Calculated properties

We ran r2SCAN+D3(BJ) on AgCuAl (space group I4mm, No. 107) and found that its near-Fermi-level density of states (DOS, window half-width ≈ 0.2 eV) is 0.213 states/eV per atom and its ⟨vF⟩ is 11.49 10⁵ m/s.
When YSc2In2N5 (space group I4/mmm, No. 139) is calculated with PET-OMAD-S (machine-learned potential), the mean atomic volume is 12 Å³ per atom.
When the (1 0 0) surface of Ra2ZrO4 (space group I4/mmm, No. 139) (10.5 Å slab) is calculated with r2SCAN+rVV10, the IP is 3.6 eV.
We ran SevenNet-0 (machine-learned potential) on La2SnPbO2 (space group P4mm, No. 99) and found that its K0 is 52 GPa.
When ordered Hf3Te0.25S0.75 (space group P1, No. 1) is calculated with DFT-PBEsol, the mean atomic volume is 19 Å³ per atom.
We ran PET-MAD-S 1.6 (machine-learned potential) on HfV6Ge6 (space group P6/mmm, No. 191) and found that its elastic stiffness constant C44 is 108.0 GPa, its VRH Poisson's ratio is 0.213, its speed of sound (longitudinal, polycrystalline) is 6.138 km s⁻¹, its transverse wave speed cT in a polycrystalline solid is 3.707 km s⁻¹ and its θD from elastic constants is 494.9 K.
When the (1 0 0) surface of Ag3Te (space group I4/mmm, No. 139) (6.4 Å slab) is calculated with DFT-HSE06, the work function φ is 4.6 eV.
When Se-site O (OSe) in Sb2S2Se (space group R3m, No. 160) (1/7 substitution) is calculated with r2SCAN+D3(BJ), the substitution energy E_sub is -1.0 eV.
When NbRuAu (space group Cmcm, No. 63) is calculated with DFT-PBEsol, the near-Fermi-level density of states (DOS, window half-width ≈ 0.4 eV) is 0.565 states/eV per atom.
We ran PBEsol+DMFT on N-site O (ON) (next to 2 Hf, 1 Nb and 3 Zr) in HfZr2NbN4 (space group P2/m, No. 10) (1/16 substitution) and found that its highest long-lived on-site d-electron moment in the paramagnetic (PM) phase is 0.157 μB and its largest instantaneous d-electron local moment is 1.616 μB.
We ran PET-MAD-S 1.6 (machine-learned potential) on Al-site Cd (CdAl) in B2 cobalt aluminide (1/16 substitution) and found that its substitution energy E_sub is 2.8 eV.
When the (1 0 0) surface of CoPd3Ni4 (space group I4/mmm, No. 139) (9.2 Å slab) is calculated with DFT-PBEsol, the near-Fermi-level density of states (DOS, window half-width ≈ 0.2 eV) is 1.433 states/eV per atom, the degree of spin polarisation around EF is -72.61 % and the maximum atom-resolved spin moment is 2.046 μB.
We ran DFT-PBEsol on the (1 0 0) surface of KTlS (space group P2_1/m, No. 11) (5.6 Å slab) and found that its EA is 1.9 eV.
When a neutral In vacancy (12-fold site) in CaPdIn5 (space group P4/mmm) (28-atom cell, from the pure elements) is calculated with DFT-HSE06 (remark: doubtful: it includes the strain energy of another functional's geometry), the defect formation enthalpy ΔHf is 1.0 eV.
When Ga-site Zn (ZnGa) in Ga2Te5 (digallium pentatelluride) (space group I4/m, No. 87) (Zn doping level: 12.5%) is calculated with DFT-HSE06, the computed width of the largest electronic gap close to EF is 1.491 eV and the computed E_gap (HOMO-LUMO) is 0.000 eV. When Ga2Te5 (I4/m) is measured, the smallest direct gap is 1.36 eV (film, optical absorption corrected for scattering).
We ran DFT-HSE06 on Mg-site Na (Na(Mg)) in MgVO2 (space group I4_1/amd, No. 141) (1/8 substitution) and found that its net spin magnetisation per cell is 1 μB and its maximum atom-resolved spin moment is 2.584 μB.
We ran DFT-PBEsol on IrNiGe2 (space group Pmc21) and found that its θD from elastic constants is 352.5 K.
When a neutral In vacancy (site 1 of 3) in In3Al3N4As2 (space group Cm) (36-atom cell, from the pure elements) is calculated with DFT-HSE06 (remark: doubtful: it includes the strain energy of another functional's geometry), the defect formation enthalpy ΔHf is -0.2 eV.
When SrSn2Ge2 (space group P-3m1, No. 164) is calculated with MS0 (remark: doubtful: it includes the strain energy of another functional's geometry), the enthalpy of formation is -0.3 eV/atom.
We ran DFT-HSE06 on the (1 0 0) surface of Sc4CS3 (space group I4/mmm, No. 139) (10.1 Å slab) and found that its work function φ is 2.6 eV.
We ran TM on the (010) surface of Cu2HgGeS3Se (space group Cm) (11.7 Å film) and found that its EA is 4.8 eV.
We ran DFT-PBEsol on Ti6Ni2N (space group C2/m, No. 12) and found that its K0 is 158 GPa.
When a two-dimensional (2D) nanosheet of Y2GeCl2 is calculated with DFT-HSE06, the EA is 3.9 eV.
When ordered Na2Mg0.5Zn0.5Cl2Br2 (space group Immm, No. 71) is calculated with DFT-r2SCAN, the enthalpy of formation is -1.8 eV/atom.